Simulation summary

CuInAl3GaO8 [R3m], ε_biax = -1.5% in the (0001) plane by PET-MAD-S 1.6 (machine-learned potential) (remark: without LO-TO splitting) -> highest zone-center phonon 782 cm⁻¹
ordered Cd0.6Hg0.4S0.8Te0.2 [Imm2] by r2SCAN -> formation energy -0.53 eV per atom
ordered HfS0.5Se1.5 [C2/m] by HSE06+D3(BJ) -> theoretical smallest direct gap 1.277 eV; vs expt.: HfS0.5Se1.5 (alloy, P-3m1): band gap 1.35 eV (300 K, optical absorption edge)
Zn4GeSe5 [I4] by HSEsol -> theoretical smallest direct gap 1.726 eV, hole mass (harmonic mean over directions) 0.488 m_e
MoBr6 [P-31m], at p = 3 GPa by LDA -> lowest optical phonon at the zone centre (negative if imaginary) 59.84 cm⁻¹
ordered ZnS0.5Te0.5 [P-4m2], under uniaxial strain of +1.6% in the [001] direction by HSE06 -> theoretical band gap 1.89 eV; vs expt.: unstrained ZnS0.5Te0.5 (alloy): band gap 2.36 eV
BiAsSeTe2 [R-3m], on the lattice of BiSbSeTe2 by HSE06 -> theoretical smallest direct gap 0.619 eV
Mo2Ru3Ni [P-6m2], +2.25% [11-20]/[1-100] shear strain by PBEsol (remark: without LO-TO splitting) -> highest zone-center phonon 254 cm⁻¹
Cd3PFI2 [Pm] by HSE06 -> lowest optical phonon at the zone centre (negative if imaginary) -26.97 cm⁻¹
CsRbSe [P4/nmm] by sX-LDA -> electron effective mass 0.27 electron masses
SrZnCdF6 [P312] by mBEEF -> volume 15.8 Å³ per atom
ferroelectric LiNbO3, ε_biax = -0.5% in the (11-20) plane by PBEsol (remark: without LO-TO splitting) -> highest zone-center phonon 879 cm⁻¹; vs expt.: unstrained LiNbO3 (R-3): highest zone-centre phonon 738 cm⁻¹ (powder, Raman scattering)
Ge3Sn6C [R3m] by BEEF-vdW -> density of states within about 0.2 eV of the Fermi level 0.137 states/eV per atom
CsRbGeBr4 [I4mm], ε_biax = -2% in the (110) plane by MACE-MPA-0+D3(BJ) (machine-learned potential) -> volume 37.2 Å³ per atom
InGa2BAs4 [Pmm2] by PBEsol -> lowest optical phonon at the zone centre (negative if imaginary) 46.91 cm⁻¹
RbAuO2 [Cmcm] by r2SCAN -> volume 21.6 Å³ per atom; vs expt.: volume 20.89 Å³/atom (diffraction)